Computed values

crystal; symmetry; method; result; measured
3R-MoTe2; -; GW (G0W0 from r2SCAN); "calculated min. direct gap 1.35 eV; quasiparticle residue at the top of the valence band 0.73; quasiparticle renormalization factor Z at the CBM 0.74; calculated band-gap energy (incl. SOC) 1.08 eV; calculated minimum direct band gap with spin-orbit coupling 1.22 eV"; MoTe2 (P63/mmc): smallest direct gap 1.06 eV (spectroscopic ellipsometry), band gap 1.0 eV (indirect, bulk)
C6H5N2O6Rb; No. 14; r2SCAN+rVV10; calculated min. direct gap 2.20 eV; -
CaGaTaO5; No. 15; HSE; "calculated min. direct gap 5.35 eV; calculated band-gap energy (incl. SOC) 5.28 eV; calculated minimum direct band gap with spin-orbit coupling 5.32 eV"; -
H4B2O4; No. 14; r2SCAN+rVV10; calculated min. direct gap 5.19 eV; -
C10H9ClN2O6; No. 2; HSE; "calculated min. direct gap 3.94 eV; calculated band-gap energy (incl. SOC) 3.90 eV"; -
C15H19CoO; No. 2; HSE; "calculated min. direct gap 3.88 eV; calculated band-gap energy (incl. SOC) 3.86 eV"; -
C2H6AuO2PS2; P-1; HSE; "calculated min. direct gap 3.26 eV; calculated band-gap energy (incl. SOC) 3.08 eV; calculated minimum direct band gap with spin-orbit coupling 3.08 eV"; -
Tl3HCl4; Pmn21; r2SCAN+rVV10; "calculated min. direct gap 3.47 eV; calculated band-gap energy (incl. SOC) 3.06 eV"; -
C3H10NBr; No. 11; HSE; "calculated min. direct gap 6.39 eV; calculated band-gap energy (incl. SOC) 6.27 eV; calculated minimum direct band gap with spin-orbit coupling 6.27 eV"; -
poitevinite (CuSO4·H2O); -; HSE; calculated min. direct gap 4.23 eV; -
Fr3Ca2I2Cl5; No. 139; HSE; "calculated min. direct gap 5.30 eV; calculated band-gap energy (incl. SOC) 4.91 eV; calculated minimum direct band gap with spin-orbit coupling 4.91 eV"; -
hexagonal RbZnF3; No. 194; HSE; "calculated min. direct gap 6.74 eV; calculated band-gap energy (incl. SOC) 6.73 eV"; -
AcMnAsO6; No. 149; HSE; "calculated min. direct gap 4.33 eV; calculated band-gap energy (incl. SOC) 4.23 eV"; -
AgCuSe; No. 8; HSE; "calculated min. direct gap 1.09 eV; calculated band-gap energy (incl. SOC) 1.07 eV"; -
Cs2K3CuAs2; No. 194; HSE; "calculated min. direct gap 1.04 eV; calculated band-gap energy (incl. SOC) 0.88 eV"; -
Aurivillius Bi2NbO5F; No. 29; HSE; "calculated min. direct gap 3.64 eV; calculated band-gap energy (incl. SOC) 3.38 eV; calculated minimum direct band gap with spin-orbit coupling 3.38 eV"; -
LiEu3O4; Pnma; HSE; calculated min. direct gap 0.10 eV; -
Ag2CuPdF6; P21/c; HSE; calculated min. direct gap 3.48 eV; -
ZnVO(SeO3)2; P21/c; HSE; calculated min. direct gap 3.51 eV; -
Na2BaHgF8; No. 10; HSE; "calculated min. direct gap 1.20 eV; calculated band-gap energy (incl. SOC) 1.16 eV"; -
inverse trirutile Cr2TeO6; -; GW (G0W0 from r2SCAN); "calculated min. direct gap 3.03 eV; calculated band-gap energy (incl. SOC) 3.03 eV; quasiparticle residue at the top of the valence band 0.72; quasiparticle renormalization factor Z at the CBM 0.77"; -
C12H10Cl2N2; P-1; HSE; "calculated min. direct gap 3.63 eV; calculated band-gap energy (incl. SOC) 3.42 eV"; -
BiSbSe3; Pnma; HSE; "calculated min. direct gap 1.43 eV; calculated band-gap energy (incl. SOC) 0.90 eV; calculated minimum direct band gap with spin-orbit coupling 0.94 eV"; -
Rb3NaCu2F9; No. 164; HSE; calculated min. direct gap 1.04 eV; -
Na4NpO4; C2/m; HSE; calculated min. direct gap 1.99 eV; -
La2NiOsO6; No. 148; HSE; calculated min. direct gap 1.96 eV; -
BaPbMnS3; No. 63; HSE; "calculated min. direct gap 2.43 eV; calculated band-gap energy (incl. SOC) 2.12 eV"; -
C19H11NO3; No. 2; HSE; "calculated min. direct gap 2.90 eV; calculated band-gap energy (incl. SOC) 2.83 eV"; -
C15H10Br2N2O2; P-1; HSE; "calculated min. direct gap 2.84 eV; calculated band-gap energy (incl. SOC) 2.83 eV"; -
RbNaThCl6; No. 163; HSE; "calculated min. direct gap 6.83 eV; calculated band-gap energy (incl. SOC) 6.73 eV; calculated minimum direct band gap with spin-orbit coupling 6.73 eV"; -
C11H9NO4; No. 2; HSE; "calculated min. direct gap 3.00 eV; calculated band-gap energy (incl. SOC) 3.00 eV"; -
CePtBr6; No. 12; HSE; "calculated min. direct gap 1.62 eV; calculated band-gap energy (incl. SOC) 1.45 eV; calculated minimum direct band gap with spin-orbit coupling 1.46 eV"; -